First-principles data

HSE predicts that the (11-20) surface of ordered Li3As0.5Sb0.5 (space group P-6m2) (film 11.2 angstroms in thickness) has an electron affinity of 3.2 eV.
GGA-PBEsol gives the (110) surface of ordered Hf0.5Zr0.5O2 (space group I4_1/amd) (film 7.1 angstroms in thickness) an ionization energy of 5.3 eV.
MACE-MPA-0 (machine-learned potential) predicts that neutral cobalt on the molybdenum site (CoMo) in MoIrCo2 (space group P4/mmm) (32-site supercell, all Δμ = 0 relative to the elemental phases) has a formation energy of 0.7 eV.
GGA-PBEsol gives PtPd5P (space group P4/mmm) a density of states within about 0.4 eV of the Fermi level of 0.742 states/eV per atom.
GGA-PBEsol gives a sulfur dopant on an oxygen site (SO) in Ra2ScPtO6 (space group Fm-3m) (substituted fraction x = 1/24) a substitution energy of 3.2 eV.
MACE-MPA-0 (machine-learned potential) predicts that MnZn12 (space group Im-3) has a shear modulus (Hill average) of 10.56 GPa, a Young's modulus (Hill average) of 30.11 GPa, an elastic constant C11 of 82.23 GPa, an elastic constant C12 of 59.77 GPa, an elastic constant C44 of 10.14 GPa and a highest zone-centre vibration of the computed cell of 188.8 cm⁻¹.
HSE predicts that a sodium dopant on an aluminum site (NaAl) in B3 aluminium antimonide (substituted fraction x = 1/16) has a calculated widest gap near the Fermi level of 1.488 eV and a calculated gap between filled and empty levels of 0.000 eV. Experiment gives undoped AlSb (F-43m) a band gap of 1.6 eV (300 K).
HSE predicts that KNaLaTaO5 (space group P4/nmm) has a calculated widest gap near the Fermi level of 5.173 eV and a calculated gap between filled and empty levels of 5.173 eV.
r²SCAN predicts that the (010) surface of ScIn2GaN4 (space group C2/m) (film 6.4 angstroms in thickness) has an ionization energy of 4.7 eV.
WC gives the (100) surface of Pd13Si2 (space group P-1) (film 9.7 angstroms in thickness) a density of states within about 0.2 eV of the Fermi level of 0.889 states/eV per atom.
HSE predicts that MgZr2Pt (space group P4mm) has a density of states within about 0.4 eV of the Fermi level of 0.420 states/eV per atom.
DD-r2SCANH predicts that a silicon dopant on an aluminum site (SiAl) (site 2 of 4) in ordered Ga0.125Al0.875P (space group P-42m) (substituted fraction x = 1/14) (remark: doubtful) has a net spin moment of the cell of 0.000 μB and a largest spin moment on one atom of 0.000 μB.
AM05 predicts that the (110) surface of YScN2 (space group I41/amd) (13.3 Å film) has an ionization energy of 2.7 eV.
r²SCAN gives the (10-10) surface of Sc6Zr2Ag (space group P-62m) (7.3 Å film) a work function of 3.7 eV.
r²SCAN gives neutral neon at an interstitial site (Ne(i)) in ordered Ba0.75Ca0.25 (space group P4/mmm) (supercell of 32 atoms) a largest shift of a host atom of 0.424 Å.
HSE gives neutral strontium on the lanthanum site (SrLa) in Sr2La4Sn3O2 (space group I4/mmm) (33-site supercell, all Δμ = 0 relative to the elemental phases) (remark: doubtful: it includes the strain energy of another functional's geometry) a formation energy of 0.7 eV.
DFT-LDA gives the (100) surface of UNi2P2 (space group I4/mmm) (film 7.4 angstroms in thickness) a density of states within about 0.2 eV of the Fermi level of 1.496 states/eV per atom, a spin polarisation near the Fermi level of 46.82 % and a largest spin moment on one atom of 2.002 μB.
GGA-PBEsol gives B2 ScZn (space group Pm-3m) a formation energy of -0.4 eV/atom. When it is measured, the formation enthalpy is -83 kJ/mol (298 K, high-temperature direct synthesis calorimetry).
rev-vdW-DF2 gives Pb substituting for In (site 4 of 6) in In6PAs4Sb (space group P3m1) (1 in 18) (remark: doubtful: it includes the strain energy of another functional's geometry) a substitution energy of 1.0 eV.
HSE predicts that the (100) surface of In3Ga2PSb4 (space group Imm2) (film 6.6 angstroms in thickness) has an ionization energy of 4.9 eV.
HSEsol+SOC predicts that ordered Sn0.5Ge0.5Te (space group Pm) has a calculated widest gap near the Fermi level of 0.487 eV and a calculated gap between filled and empty levels of 0.487 eV.
PET-OMat-S+D3(BJ) (machine-learned potential) predicts that a sheet of W2S3Te (space group P2/m) (2 layers) has a cleavage energy of 0.5 J/m2.
HSE gives PtPd3Ni4Si8 (space group Pm) a density of states within about 0.4 eV of the Fermi level of 0.210 states/eV per atom.
r²SCAN predicts that the (001) surface of PoSe3 (space group Im-3m) (film 8.8 angstroms in thickness) has a surface energy of 0.2 J/m2.